DFT results

VSSe in #8, ferromagnetic | vdW-DF2 | density of states within about 0.4 eV of the Fermi level: 0.397 states/eV per atom | spin polarisation near the Fermi level: -47.34 % | largest spin moment on one atom: 1.073 μB
In3Ga3Sb2As4 in #156 | GGA-PBEsol | elastic constant C44: 22.17 GPa | Poisson's ratio (Hill average): 0.292 | Vickers hardness (empirical estimate): 3.852 GPa | longitudinal speed of sound in a polycrystal: 3.967 km/s | transverse speed of sound in a polycrystal: 2.149 km/s | elastic Debye temperature: 236.6 K
InAgS in #166 | PET-OMat-S (machine-learned potential) | lowest optical phonon at the zone centre (negative if imaginary): -53.39 cm⁻¹
Ba2Sr2Se3Te in #47 | r²SCAN | hole mass (harmonic mean over directions): 0.477 m_e
MnPd2Li in #225 | GGA-PBEsol | net magnetic moment: 1.11 μB/atom
strontium monoxide in #221, under an applied pressure of 20 GPa | MACE-MPA-0+D3(BJ) (machine-learned potential) | volume: 13.1 Å³/atom; vs measured: SrO (Fm-3m) at ambient pressure: volume 17.18 Å³/atom (diffraction)
Hf2ZrTaW4Si4 in #38 | HSE | formation energy: -0.41 eV/atom
Ge4S3Se in #25 | rev-vdW-DF2 | mean electron effective mass: 0.25 m_e
Lu2S2Te in #71 | rev-vdW-DF2 | hole mass (harmonic mean over directions): 0.300 m_e
LuNi4Ga2Al in R-3m | PBEsol+SOC | density of states within about 0.2 eV of the Fermi level: 0.503 states/eV per atom
TaRuCoGa in #216 | HSE | density of states within about 0.2 eV of the Fermi level: 0.241 states/eV per atom | spin polarisation near the Fermi level: 99.90 % | largest spin moment on one atom: 1.487 μB
WFe2Ni in P4/mmm, +1.6% biaxial strain in the (001) plane, other dimensions held | PBEsol+DMFT | largest lasting moment of a d shell in the paramagnet: 0.581 μB | largest instantaneous moment of a d shell: 1.859 μB | mass enhancement of the quasiparticles: 1.751
BaPtPb in #198 | LAK (remark: doubtful: it includes the strain energy of another functional's geometry) | formation energy: -0.74 eV/atom
Ti2Co3Al in P4/mmm, -1.5% biaxial strain in the (001) plane | MACE-MPA-0 (machine-learned potential) | energy relative to the unstrained cell: 3.808 meV/atom | mean in-plane stress, positive in tension: -3.026 GPa
Sn3HfS3Se5 in #156, under biaxial strain of -1% in the (0001) plane | HSE | calculated smallest direct gap: 1.637 eV | median energy of the optical transitions: 5.378 eV
YAlCl6 in #5, under biaxial strain of +1% in the (001) plane | r2SCAN+D3(BJ) | volume: 26.2 Å³/atom
Cs2CoSeSF in Cm, +2% uniaxial strain along [11-20], other dimensions held | HSE (remark: doubtful) | mean electron effective mass: 0.77 m_e
Eu4MgIn3 in R-3m, on the lattice of Ca4MgIn3 | HSE | net magnetic moment: 3.55 μB/atom
BaP2O4H4 in Ccce, +1% uniaxial strain along [001], other dimensions held | BLYP+D3(BJ) (remark: doubtful: it relaxed to a cell whose proportions differ from the given one's by over 8%) | mean electron effective mass: 0.59 m_e
chalcopyrite magnesium silicon diphosphide in #122, +1% strain along [100], no Poisson relaxation | r²SCAN | onset of strong absorption (10 per μm): 3.073 eV | reflectance at 589 nm: 27.27 % | refractive index at 589 nm: 3.186 | extinction coefficient at 589 nm: 0.002 | refractive index at 193 nm: 1.818 | extinction coefficient at 193 nm: 2.488
Hf4TiNbN6 in #156 | PET-OMat-S (machine-learned potential) | shear modulus (Hill average): 136.8 GPa | Young's modulus (Hill average): 348.9 GPa | elastic constant C11: 428.6 GPa | elastic constant C12: 157.3 GPa | elastic constant C13: 189.3 GPa | elastic constant C33: 394.1 GPa
Ge3Bi2Te6 in #166, shear strain of +5.4% between the [1-100] and [0001] directions | rev-vdW-DF2 | mean electron effective mass: 0.12 m_e
K2TiN2 in P-3m1 | optB86b-vdW | density of states within about 0.2 eV of the Fermi level: 0.460 states/eV per atom
BiAs2Te3 in P-3m1 | vdW-DF-cx | volume: 29.0 Å³/atom
Rb2GeBr4 in #139 | MS0 | hole mass (harmonic mean over directions): 0.161 m_e
Nb5Ir7 in #25 | r²SCAN | volume: 15.6 Å³/atom
Nb4Pd3 in P6/mmm | r2SCAN+D3(BJ)-ATM | density of states within about 0.2 eV of the Fermi level: 0.795 states/eV per atom
Fe2Ni in #71, under biaxial strain of -1% in the (010) plane | MEAM (force field) (remark: doubtful: it relaxed to a cell whose proportions differ from the given one's by over 8%) | volume: 11.5 Å³/atom
CO2 in P42/mnm | r2SCAN+rVV10 | calculated smallest direct gap: 7.650 eV
Au2SnBi in Pmma | GGA-PBEsol | energy relative to the Pmmn order: 22.80 meV/atom
Ba2NbO4 in #139 | HSE (remark: doubtful: it includes the strain energy of another functional's geometry) | formation energy: -2.87 eV/atom
gallium iron oxide in #194, ↑↑↓↓ | DFT-LDA | net magnetic moment: 0.00 μB/atom; vs measured: FeGaO3 (orthorhombic Pc2_1n, Pna21): saturation moment per atom 0.09 μB (ceramic, 5 K, vibrating sample magnetometry)